{"compound": "Zn8S5Te3", "space_group": "P3m1", "method": "Stillinger-Weber (force field)", "lowest Γ-point phonon frequency excluding acoustic modes (imaginary reported as negative) [1/cm]": 28.78}
{"compound": "Al4Se5S", "space_group": "P1", "method": "AM05", "calculated bandgap [eV]": 1.9}
{"compound": "La2CdAl7", "space_group": "P4mm", "method": "r²SCAN", "remark": "doubtful: the average over energy may be far from the value at the Fermi level itself, and can even change the other way", "electronic density of states near the Fermi level (within about 0.2 eV) [states/eV per atom]": 0.402}
{"compound": "LuScAu2O6", "space_group": "P2/m", "system": "+1.5% biaxial strain in the (100) plane", "method": "mBEEF", "strain energy E_s [meV per atom]": 5.503, "⟨σ_∥⟩ (tension positive) [GPa]": 4.322}
{"compound": "NbCo2Cu", "space_group": "Fm-3m", "system": "+1.5% biaxial strain in the (001) plane", "method": "mBEEF", "electronic density of states near the Fermi level (within about 0.2 eV) [states/eV per atom]": 0.341, "mean Fermi speed [10⁵ m/s]": 3.225, "strain energy E_s [meV per atom]": 2.718, "⟨σ_∥⟩ (tension positive) [GPa]": 2.724}
{"compound": "HgLuYO2", "space_group": "I4mm", "system": "lattice parameters set to YLuAgO2 values", "method": "HSE06", "electronic density of states near the Fermi level (within about 0.2 eV) [states/eV per atom]": 0.172}
{"compound": "Al2MgO4 spinel", "space_group": "Fd-3m", "system": "under uniaxial strain of +1.2% in the [111] direction", "method": "MACE-MPA-0 (machine-learned potential)", "average volume per atom [A^3/atom]": 10, "experiment": "unstrained Al2MgO4 (Fd-3m): volume = 9.45 Å³/atom (diffraction)"}
{"compound": "Cu3Hf2Sc", "space_group": "P4/mmm", "method": "TM", "remark": "doubtful: the cell isn't fully relaxed", "electronic density of states near the Fermi level (within about 0.2 eV) [states/eV per atom]": 1.219}
{"compound": "VNb5N3", "space_group": "Cm", "method": "r²SCAN", "ΔE_f [eV atom⁻¹]": -1.0}
{"compound": "CoTa", "space_group": "Pm-3m", "method": "MACE-MPA-0 (machine-learned potential)", "remark": "not the ground state", "average volume per atom [A^3/atom]": 14}
{"compound": "Au4RbKCs2Se4", "space_group": "Imm2", "method": "HSE06", "highest Γ-point phonon frequency of the simulation cell [1/cm]": 229.9, "formation energy referenced to the Amm2 phases of CsRbAu2Se2 and CsKAu2Se2 [meV per atom]": 0.478}
{"compound": "GaInB3As5", "space_group": "Cm", "method": "PET-MAD-S 1.6 (machine-learned potential)", "average volume per atom [A^3/atom]": 18}